Computed values

When Au3In in I4/mmm is calculated with MACE-MPA-0 (machine-learned potential), the volume is 19 Å³/atom. When Au3In (Pmmn) is measured, the volume is 17.98 Å³/atom (diffraction).

When Ge2 Hf1 O8 Sn1 in Pmmm is calculated with hybrid DFT (HSE06), the computed band gap is 3.2 eV.